First-principles data

Calculations on EuPt$_2$H$_6$ (space group P4/mmm) with r2SCAN yield a compression modulus of 105 GPa.
Calculations on C14 TmOs$_2$ with PBE yield a compression modulus of 220 GPa.
With r2SCAN, we obtain for MgVReO7 (space group P21, No. 4) a compression modulus of 18 GPa.
With PBE, we obtain for ZrRhGa (space group P-62m) a compression modulus of 147 GPa.
Calculations on scandium fluoride (space group I$\bar{4}$) with r2SCAN yield a compression modulus of 120 GPa. In the lab, ScF3 (Pm-3m) shows a bulk modulus of 60 GPa (powder, high-pressure diffraction in silicone oil).
Calculations on stannite Cu2MnSnSe4 (space group I-42m) with r2SCAN yield a compression modulus of 61 GPa.
With PBE, we obtain for VCr2C2 (space group Cmcm) a compression modulus of 290 GPa.
Calculations on ErNiSn (space group P-62m) with PBE yield a compression modulus of 97 GPa.
With r2SCAN, we obtain for KLiTe (space group P4/nmm) a compression modulus of 21 GPa.
Calculations on MgTi2CrPd2 (space group P4/mmm) with r2SCAN yield a compression modulus of 113 GPa.
Calculations on VRu$_3$C (space group Pm$\bar{3}$m) with r2SCAN yield a compression modulus of 277 GPa.
With r2SCAN, we obtain for beryllium silicate (space group I$\bar{4}$2d) a compression modulus of 205 GPa. Measurements on Be2SiO4 (phenakite, R-3) find a bulk modulus of 201 GPa (single crystal, isothermal, single-crystal XRD compression).
With r2SCAN, we obtain for Li$_5$Be$_2$Cd$_3$P$_5$ (space group C2) a compression modulus of 65 GPa.
With r2SCAN, we obtain for TlYTe$_2$ (space group R$\bar{3}$m) a compression modulus of 33 GPa.
Calculations on K2LaIO6 (space group Fm-3m) with r²SCAN+rVV10 yield a compression modulus of 119 GPa.
With r2SCAN, we obtain for C14 Laves phase ZrTc$_2$ a compression modulus of 228 GPa.
Calculations on Zr$_2$BeB$_3$ (space group P$\bar{6}$m2) with r2SCAN yield a compression modulus of 209 GPa.
With PBE, we obtain for TbCo4B4 (space group P42/nmc, No. 137) a compression modulus of 232 GPa.
Calculations on CoIr (space group P4/mmm) with r2SCAN yield a compression modulus of 261 GPa.
With PBE, we obtain for LuIr3 (space group P63/mmc) a compression modulus of 212 GPa.
With PBE, we obtain for MgZrN2 (space group I41/amd) a compression modulus of 185 GPa.
With r2SCAN, we obtain for U2Cr (space group P6/mmm) a compression modulus of 148 GPa.
Calculations on Cu$_6$GaGe (space group Pmm2) with r2SCAN yield a compression modulus of 146 GPa.
Calculations on MgB$_2$C$_2$ (space group Pnma) with r2SCAN yield a compression modulus of 100 GPa.
With r2SCAN, we obtain for Cu$_3$Ag$_2$AuSi (space group R$\bar{3}$m) a compression modulus of 128 GPa.
With r²SCAN+rVV10, we obtain for BiRhS (space group P2$_1$3) a compression modulus of 125 GPa.
Calculations on Sc3Ru3SiAs2 (space group P-62m) with r2SCAN yield a compression modulus of 169 GPa.
With r2SCAN, we obtain for Y$_3$CoIr$_2$Sn$_3$ (space group P$\bar{6}$2m) a compression modulus of 120 GPa.
With r2SCAN, we obtain for CoPd$_4$Be$_5$ (space group P4/mmm) a compression modulus of 194 GPa.
With r2SCAN, we obtain for La$_6$In$_2$ON (space group Fm$\bar{3}$m) a compression modulus of 70 GPa.
With r²SCAN+rVV10, we obtain for HgGeF$_6$ (space group R$\bar{3}$) a compression modulus of 39 GPa.
With r2SCAN, we obtain for ZrFe2Si2 (space group I4/mmm) a compression modulus of 161 GPa.